Q: What does LDA give for Ag7AsS6 (P213)?
A: The ΔHf is -0.07 eV per atom.
Experimentally, it has a formation enthalpy of -0.149 eV per atom (by electromotive force measurements).

Task: estimate the HSE06+D3 result for Zn2Te3O8 (C2/c).
Answer: ΔHf -1.20 eV per atom
Measurements on it find a formation enthalpy of -1722 kJ/mol (powder, 298.15 K, acid-solution calorimetry in 5 N HCl).

Q: What does LDA give for M'-type yttrium tantalate?
A: The ΔHf is -3.63 eV per atom.
In the lab, YTaO4 (P2/c) shows a formation enthalpy of -2067 kJ/mol (M' monoclinic, powder, 298 K, oxide melt solution calorimetry with literature oxide enthalpies).

Task: estimate the revPBE result for Eu2O2(SO4) (C2/c).
Answer: ΔHf -2.14 eV per atom